Formula  Symmetry  System  Method  Remark  Result  measured
Mg₄VPAs₆  #8  -  B3PW91  doubtful: it includes the strain energy of another functional's geometry  ΔE_mix vs. Cmc21 Mg₂PAs₃ and Cmc21 Mg₂VAs₃ 1.256 meV per atom  -
Sc₂CF₂  #166  biaxially strained by +0.75% in the (0001) plane  HSE06+D3  -  strain perpendicular to the (0001) plane -0.400 %  -
Gd2Si2O7  C2/m  -  PET-OMat-S (machine-learned potential)  -  V/N 13.8 Å³/atom  Gd2Si2O7 (P-1): volume 12.29 Å³/atom (diffraction)
β-molybdenum monoboride  #63  -  r2SCAN  -  V/N 10.3 Å³/atom  MoB (I41/amd): volume 10.23 Å³/atom (diffraction)
LiCd₂InSe₄  #121  -  r2SCAN  -  ΔE_f -0.91 eV/atom  -
CaOCl  #12  -  PET-MAD-S 1.6 (machine-learned potential)  without LO-TO splitting  highest phonon wavenumber at q = 0 (without LO–TO splitting) 845 cm^-1  -
La2RuPd  P4/mmm  -  mBEEF  -  ΔE_f -0.53 eV/atom  -
TiV2S4Se2  P-3m1  -  LDA  -  magnetization M 0.15 Bohr magnetons per atom  -
AgGa₂AsTe₂  #119  -  r2SCAN  -  ΔE_f -0.34 eV/atom  -
magnesium hafnate (MgHfO₃)  #148  -  PBEsol  without LO-TO splitting  highest phonon wavenumber at q = 0 (without LO–TO splitting) 660 cm^-1  -
ScW₂Al₄  #139  -  SevenNet-0 (machine-learned potential)  without LO-TO splitting  highest phonon wavenumber at q = 0 (without LO–TO splitting) 344 cm^-1  -
Hg₇S₅Te₂  #160  -  PET-MAD-S 1.6 (machine-learned potential)  -  softest optical mode frequency at q = 0 (negative if unstable) 13.21 cm^-1  -